HfTi3C2N2 (Pmmm) by r2SCAN+SOC -> E_form -1.50 eV per atom
Ba3Lu4O9 (R32) by PBEsol -> cell volume per atom 15.9 Å³ per atom; vs lab value: Ba3Lu4O9 (R3): volume = 16.24 Å³/atom (diffraction)
InGa5P3Sb3 (P3m1), -2% biaxial strain in the (11-20) plane by r2SCAN -> cell volume per atom 24.7 Å³ per atom
GaAlN2 (P3m1), +1.2% biaxial strain in the (10-10) plane by HSE06 -> calculated bandgap 3.98 eV
GePbCSn (P-4m2) by r2SCAN+rVV10 -> cell volume per atom 22.9 Å³ per atom
gamma-InSe (R3m), -1.2% biaxial strain in the (0001) plane by r2SCANh -> calculated minimum direct band gap 1.500 eV; vs lab value: unstrained InSe (rhombohedral, R3m): smallest direct gap = 1.35 eV
CrMn2Si (Fm-3m) by r2SCAN+rVV10 -> density of states N(E) averaged over approximately E_F ± 0.2 eV 0.639 states/eV per atom, average Fermi velocity 2.364 10⁵ m/s
Au2In2SnSb (R3m) by r2SCAN+SOC -> density of states N(E) averaged over approximately E_F ± 0.2 eV 0.309 states/eV per atom
CaAg2SeTe (P3m1) by PET-OMAD-S (machine-learned potential) -> E_form -0.74 eV per atom
Zr4MgSn (I422) by PBEsol -> density of states N(E) averaged over approximately E_F ± 0.2 eV 1.014 states/eV per atom, polycrystalline shear modulus in the Voigt-Reuss-Hill approximation 38.35 GPa, Young's modulus (Voigt–Reuss–Hill average) 101.6 GPa, C11 118.6 GPa, C12 87.34 GPa, C13 75.00 GPa
HfTi2S5Se (P3m1) by optPBE-vdW -> E_form -1.51 eV per atom
Y2N (P-3m1) by HSE06 -> cell volume per atom 21.1 Å³ per atom
Ca2Pt3Rh (R-3m) by HSE06 -> E_form -0.91 eV per atom
BaCu4As2 (Cmmm), +1.2% biaxial strain in the (100) plane by r2SCAN -> density of states N(E) averaged over approximately E_F ± 0.2 eV 0.364 states/eV per atom, direction-averaged in-plane stress σ_ip (positive for tension) 1.570 GPa
ZnTiN2 (I-42d) by HSE06 -> calculated bandgap 2.75 eV
SrInAgSe3 (Cmcm) by HSE06 -> calculated bandgap 0.78 eV
Li4Rh4PbSi3 (I4mm) by LDA -> density of states N(E) averaged over approximately E_F ± 0.4 eV 0.237 states/eV per atom
TiSnTaSe6 (P3m1) by r2SCAN -> density of states N(E) averaged over approximately E_F ± 0.2 eV 0.329 states/eV per atom
GaAlNP (P3m1), -2.25% uniaxial strain along [11-20] by PBEsol (remark: without LO-TO splitting) -> highest optical phonon frequency at Γ 703 1/cm
CaO, at 12 GPa by HSE06 -> calculated bandgap 5.29 eV; vs lab value: CaO (rock-salt, Fm-3m) at ambient pressure: band gap = 7.09 eV
Au6InSn (P-6m2) by MACE-MPA-0 (machine-learned potential) -> lowest ω_opt(Γ) (< 0 if imaginary) 22.19 1/cm
TiRhAl2 (I4/mmm), at 4.5 GPa by r2SCAN-L -> total magnetic moment per atom 0.33 μB per atom
tetragonal LaOF (P4/nmm) by LDA -> calculated bandgap 4.80 eV
KFeO3 (R3) by HSE06 -> cell volume per atom 13.2 Å³ per atom
Cu4TiSe4 (I-42m), on the lattice of Cu4TiS4 by HSE06 -> calculated minimum direct band gap 2.445 eV; vs lab value: unstrained Cu4TiSe4 (cubic, sulvanite-related 2x2x2 superstructure, F-43c): smallest direct gap = 1.31 eV (powder, diffuse reflectance)
TiRhCuGa (F-43m) by MACE-MPA-0 (machine-learned potential) -> cell volume per atom 14.2 Å³ per atom
hexagonal close-packed Ti, +1.5% shear strain between [11-20] and [1-100] by HSE06 -> calculated bandgap 0.00 eV; vs lab value: unstrained Ti (P63/mmc): band gap = 0 eV (a metal, no gap)
TiW2Pt2Al3 (P4mm) by PBEsol -> E_form -0.42 eV per atom
Y2PtAu (Amm2) by r2SCAN -> total EPC strength λ 0.307, electronic mean free path at T = 300 K 8.579 nm
CaAg2Sn2 (Fmmm) by vdW-DF2 -> calculated bandgap 0.00 eV
K4CdAs2 (R-3m) by PBEsol -> effective mass of electrons 0.23 m0
InGaSeS (Pm) by PBEsol (remark: doubtful) -> static dielectric constant ε_0 16.9